Calculated properties

rhombohedral KF$_{3}$ [R$\bar{3}$m] was studied in HSE, where its volume per atom equals 16 Å³/atom. Within derived from perturbation theory for the dielectric response (r²SCAN), HfAsNBr2 [P21/m] is found to have a Δn (in-plane) of 0.266. orthorhombic LaAcO$_{2}$Te [Cmcm] (temperature: 300) was studied in PET-MAD, anharmonic (SCPH), on a structure that the potential relaxed and DFT didn't, where its static ω$_{min}$ in the supercell (SCPH, ML potential, T = 300 K) equals 21 cm-1, its static-limit frequency of the lowest-lying mode that doubles the unit cell, from SCPH at 300 K with a machine-learned force field equals 32 cm-1, its static frequency of the lowest-lying zone-centre optic mode, provided it is polar, at 300 K by SCPH with a machine-learning interatomic potential equals 74 cm-1, its degree of anharmonicity σ at 300 K from SCPH with a machine-learning potential equals 0.21, its vibrational free energy F$_{vib}$ at T = 300 K (SCPH, ML potential) equals -17.0 meV atom⁻¹ and its temperature above which the structure is dynamically stable by SCPH with a machine-learning interatomic potential equals 0.0 K. hexagonal BaCuAs [P6$_{3}$/mmc] was studied in r²SCAN+rVV10, where its density equals 6.18 g/cm3, its signed distance to the hull of all other phases (positive above) equals -43 meV atom⁻¹ and its cohesive energy per atom equals 4.05 eV/atom. monoclinic IrSbAs [P2$_{1}$/c] was studied in r²SCAN, where its Debye sound velocity equals 3.30 km/s, its maximum sound velocity over all directions equals 5.61 km/s, its slowest speed of sound in any crystal direction equals 2.54 km/s, its polycrystalline specific acoustic impedance ρv_L equals 55.0 MRayl and its minimum lattice thermal conductivity at 300 K (Cahill model) equals 0.77 W m-1 K-1. Within r²SCAN, TlSr2FeO5 [P4/mmm] is found to have a formation energy per atom of -2.1 eV/atom. orthorhombic WPt [Pmma] was studied in r²SCAN, where its density equals 20.63 g/cm3, its signed distance to the hull of all other phases (positive above) equals 18 meV atom⁻¹, its cohesive energy per atom equals 7.07 eV/atom and its N(E$_{F}$) equals 0.60 per eV per atom. Within r²SCAN+rVV10, averaged at 300 K, cubic SrPdCl$_{6}$ [F$\bar{4}$3m] is found to have a ⟨m$_{h}$*⟩ of 1.74 m₀. Within the Bethe-Salpeter equation (on r²SCAN's bands), monoclinic Hg$_{3}$(SO$_{4}$)S$_{2}$ [Cm] is found to have a Bethe-Salpeter binding energy E$_{b}$ of the first singlet exciton of 0.494 eV and a singlet–triplet energy gap ΔE$_{ST}$ of 13.4 meV. Within HSE, wolframite-type magnesium molybdate is found to have a calculated minimum direct band gap of 3.95 eV. Experimentally, MgMoO4 (C2/m) has a band gap of 4.97 eV (single crystal, optical absorption edge). Within r²SCAN+D4, LuSI [Pmmn] is found to have an electron effective mass of 0.72 m₀. Within r²SCAN, trigonal KSbTeO$_{6}$ [P312] is found to have a net magnetization of 0.0 μB per atom.